Calculations on AlB₅N₃Sb₃ in C2, #5 with PET-OMat-S+D3(BJ) (machine-learned potential) yield a lowest optical phonon at the zone centre (negative if imaginary) of -134.2 cm⁻¹. Calculations on alpha-TeO2 in P41212 (-2.4% uniaxial strain along [110]) with DFT-PBEsol yield a lowest optical phonon at the zone centre (negative if imaginary) of 58.25 cm⁻¹, a mean electronic relative permittivity of 6.233 and a long-wavelength refractive index (mean over directions) of 2.497. When unstrained TeO2 (P41212) is measured, the refractive index is 2.27 (at 633 nm). When unstrained TeO2 (alpha, tetragonal paratellurite, P41212) is measured, the electronic permittivity is 5.38 (single crystal, along c, 300 K, FT-IR reflectance). Calculations on CdCo2O3 in Cm with CHGNet 0.3.0 (machine-learned potential) yield a lowest optical phonon at the zone centre (negative if imaginary) of 47.05 cm⁻¹. With PBEsol+D3, we obtain for ordered CdTe₀.₂₅Se₀.₇₅ in P-43m, #215 a lowest optical phonon at the zone centre (negative if imaginary) of 29.88 cm⁻¹. Calculations on KRbO8I2 in R-3m with MACE-MPA-0 (machine-learned potential) yield a lowest optical phonon at the zone centre (negative if imaginary) of -49.94 cm⁻¹. With PET-OMat-S (machine-learned potential), we obtain for ordered Mg₀.₃₇₅Cd₀.₃₇₅Zn₀.₂₅S in C2/m, #12 a lowest optical phonon at the zone centre (negative if imaginary) of 11.79 cm⁻¹. Calculations on MoCuCo₂ in P4/mmm, #123 with DFT-PBEsol yield a lowest optical phonon at the zone centre (negative if imaginary) of 152.9 cm⁻¹. Calculations on Cd2SeTe in P-4m2 (-2.4% biaxial strain in the (001) plane, other dimensions held) with PBE+SOC yield a lowest optical phonon at the zone centre (negative if imaginary) of 21.48 cm⁻¹. With PET-OMat-S (machine-learned potential), we obtain for BaHfCr2O7 in Imma a lowest optical phonon at the zone centre (negative if imaginary) of -518.0 cm⁻¹. Calculations on SnSi₅ in P3m1, #156 (biaxial ε∥ = +0.5%, (0001) plane) with GFN1-xTB (tight binding) yield a lowest optical phonon at the zone centre (negative if imaginary) of 51.87 cm⁻¹. With PET-OMat-S+D3(BJ) (machine-learned potential), we obtain for In2GaAs3 in P3m1 (+1.5% biaxial strain in the (0001) plane) a lowest optical phonon at the zone centre (negative if imaginary) of 38.01 cm⁻¹. Calculations on cubic strontium dichloride with r2SCAN+D3(BJ)-ATM yield a lowest optical phonon at the zone centre (negative if imaginary) of 143.9 cm⁻¹ and a mean electronic relative permittivity of 2.788. In experiments on it, the electronic permittivity is 2.72 (fluorite, low temperature). With DFT-PBEsol, we obtain for ordered Hf₀.₅Zr₀.₅O₂ in R-3m, #166 a lowest optical phonon at the zone centre (negative if imaginary) of 107.0 cm⁻¹. With PET-OMAD-S (machine-learned potential), we obtain for ZrPtSi₂ in Pmn2₁, #31 a lowest optical phonon at the zone centre (negative if imaginary) of 101.6 cm⁻¹. Calculations on HgTlTe in Pnma, #62 with DFT-PBEsol yield a lowest optical phonon at the zone centre (negative if imaginary) of -58.09 cm⁻¹. Calculations on PdFe in C2/m, #12 with EAM (force field) yield a lowest optical phonon at the zone centre (negative if imaginary) of 97.52 cm⁻¹.